Simulation summary

formula & space group & functional & shear modulus [GPa] & Young's modulus [GPa] & Poisson ratio & density [g/cm³] & hydrostatic bulk modulus [GPa] & universal anisotropy index & measured \\
\hline
AgRuO$_4$ & No. 82 & r2SCAN meta-GGA & 7.4 & 18.8 & 0.28 & 4.64 & 13.8 & 1.7 & - \\
Cs2BeCl4 & Pnma & r2SCAN+rVV10 & 9.7 & 24.7 & 0.27 & 3.31 & 18.0 & 0.04 & - \\
ScZr$_3$Ni$_2$ & No. 26 & r2SCAN meta-GGA & 36.3 & 97.2 & 0.34 & 6.30 & 102 & 0.09 & - \\
LaSbO$_4$ (lanthanum orthoantimonate) & No. 14 & r2SCAN meta-GGA & 58.6 & 155 & 0.33 & 6.53 & 145 & 1.5 & - \\
BaPdInSn$_2$ & No. 107 & r2SCAN meta-GGA & 26.7 & 69.5 & 0.30 & 7.26 & 58.6 & 0.09 & - \\
Zn$_6$Ga$_2$Al & No. 2 & r2SCAN meta-GGA & 20.7 & 57.1 & 0.38 & 6.75 & 75.6 & 6.5 & - \\
Fe$_2$Pd$_8$Bi & No. 12 & r2SCAN meta-GGA & 42.7 & 117 & 0.37 & 11.4 & 156 & 0.92 & - \\
ZnCrP$_2$O$_7$ & No. 2 & r2SCAN+U & 51.7 & 136 & 0.31 & 3.96 & 111 & 1.2 & - \\
HfZrTiNi2Pd2As4 & Pm & r2SCAN meta-GGA & 61.4 & 161 & 0.31 & 8.62 & 141 & 0.20 & - \\
AgCrF$_6$ & No. 2 & r2SCAN+U & 16.8 & 42.6 & 0.27 & 4.41 & 28.6 & 5.3 & - \\
Nb$_3$V$_2$W$_2$ & No. 12 & r2SCAN meta-GGA & 46.0 & 129 & 0.40 & 11.1 & 211 & 1.1 & - \\
Mg3Ga2S6 & R3 & r2SCAN meta-GGA & 20.5 & 53.0 & 0.29 & 2.64 & 42.1 & 0.11 & - \\
BaPd$_4$Ga$_6$ & No. 187 & r2SCAN meta-GGA & 36.3 & 97.4 & 0.34 & 8.28 & 102 & 0.06 & - \\
MgZr$_3$C & No. 63 & r2SCAN meta-GGA & 57.7 & 145 & 0.26 & 5.30 & 97.6 & 0.59 & - \\
CaTiIr2Al & I-4m2 & r2SCAN meta-GGA & 40.2 & 110 & 0.36 & 8.91 & 133 & 0.43 & - \\
BaMgSiS$_4$ & No. 11 & r2SCAN meta-GGA & 20.6 & 51.9 & 0.26 & 3.17 & 35.3 & 0.81 & - \\
CuSi$_2$P$_3$ & No. 44 & r2SCAN meta-GGA & 63.6 & 159 & 0.25 & 3.30 & 106 & 0.53 & - \\
LaCu$_5$Al$_7$ & No. 44 & r2SCAN meta-GGA & 78.2 & 190 & 0.22 & 5.44 & 112 & 0.06 & - \\
Sr2AuN & R3m, rhombohedral & r2SCAN meta-GGA & 24.9 & 63.7 & 0.28 & 6.63 & 48.0 & 0.06 & - \\
NaFe$_4$Sb$_{12}$ skutterudite & - & r2SCAN meta-GGA & 50.9 & 123 & 0.21 & 7.23 & 70.8 & 0.36 & bulk modulus 94 GPa (filled skutterudite, 300 K, high-pressure synchrotron powder XRD) \\
LuMoO$_4$Br & No. 2 & r2SCAN meta-GGA & 28.5 & 74.2 & 0.30 & 5.72 & 61.8 & 1.1 & - \\
LaCu2Ge2 & I4/mmm & r2SCAN meta-GGA & 56.6 & 143 & 0.27 & 7.55 & 102 & 0.24 & - \\
Ti2O(PO4)2 & P-1 & r2SCAN meta-GGA & 19.5 & 47.3 & 0.22 & 2.52 & 11.7 & 11 & - \\
CaInBi$_2$ & No. 123 & r2SCAN+rVV10 & 13.4 & 36.7 & 0.37 & 8.24 & 45.7 & 0.47 & - \\
VRh$_6$Zn$_5$ & No. 65 & r2SCAN meta-GGA & 81.1 & 215 & 0.33 & 10.4 & 206 & 0.49 & - \\
GdCr$_4$Al$_8$ & No. 139 & r2SCAN meta-GGA & 85.8 & 199 & 0.16 & 4.55 & 96.3 & 0.07 & - \\
Ba$_3$LaAg$_4$ & No. 6 & r2SCAN meta-GGA & 9.6 & 25.7 & 0.34 & 6.01 & 26.3 & 1.2 & - \\
Y$_6$Sn$_2$TeSe$_3$ & No. 12 & r2SCAN+rVV10 & 41.7 & 104 & 0.25 & 5.87 & 68.8 & 1.1 & - \\
BaGe(BO$_3$)$_2$ & No. 148 & r2SCAN meta-GGA & 53.1 & 139 & 0.31 & 4.63 & 111 & 2.9 & - \\
C$_6$H$_7$N$_5$O$_4$S & No. 2 & r2SCAN+rVV10 & 7.5 & 20.3 & 0.35 & 1.81 & 16.1 & 21 & - \\
Ni$_5$Cu$_2$Ga$_2$ & No. 12 & r2SCAN meta-GGA & 63.4 & 170 & 0.34 & 9.12 & 182 & 2.2 & - \\
ScPtAl & Pnma & r2SCAN meta-GGA & 37.4 & 103 & 0.37 & 8.47 & 134 & 2.6 & - \\